- AuGaBi2 (space group P4/mmm): MACE-MPA-0 (machine-learned potential) V/N 25.2 Å3/atom
- rhombohedral ordered RuGe0.75Si0.25 (space group R3): r2SCAN meta-GGA V/N 14.0 Å3/atom
- cubic ordered Si0.125Ge0.875 (space group P-43m): r2SCAN+rVV10 V/N 22.4 Å3/atom
- rhombohedral Ca1 Ni4 O8 (space group R-3m), (0001)-plane biaxial strain: -3.6%: CHGNet 0.3.0 (machine-learned potential) V/N 11.6 Å3/atom
- hexagonal Pd2Si, (0001)-plane biaxial strain: -3%: DFT-LDA V/N 13.4 Å3/atom; vs experiment: unstrained Pd2Si (P-62m): volume 13.94 Å³/atom (diffraction)
- hexagonal Ge1 Na2 O4 Sn1 (space group P-6m2): MACE-MPA-0 (machine-learned potential) V/N 14.7 Å3/atom
- monoclinic Ge1 Ni4 Si3 Ti4 (space group Pm): DFT-LDA V/N 12.6 Å3/atom
- CdMnTe2 (space group Pmmm): DFT (PBEsol) V/N 24.9 Å3/atom
- SnGeO4 (space group Cmmm): DFT (PBE) V/N 11.2 Å3/atom
- wurtzite InSb (space group P63mc): PBE+D3 V/N 35.2 Å3/atom; vs experiment: InSb (F-43m): volume 33.98 Å³/atom (diffraction)
- orthorhombic Ag1 La1 Se2 (space group P212121): r2SCAN meta-GGA V/N 27.8 Å3/atom
- rhombohedral Co3 Ge1 Si3 V1 (space group R3): MACE-MPA-0 (machine-learned potential) V/N 11.8 Å3/atom
- tetragonal F6 Fe1 Li1 V1 (space group P42nm): PBE+U V/N 11.9 Å3/atom
- hexagonal Ge1 Mg1 Sb2 Zn1 (space group P-6m2): r2SCAN meta-GGA V/N 26.4 Å3/atom
- trigonal S2 Se1 Sn2 Te1 (space group P3m1): PBE+D3 V/N 26.3 Å3/atom
- orthorhombic Pb3 S2 Te1 (space group Cmcm): PET-OMat-S (machine-learned potential) V/N 30.0 Å3/atom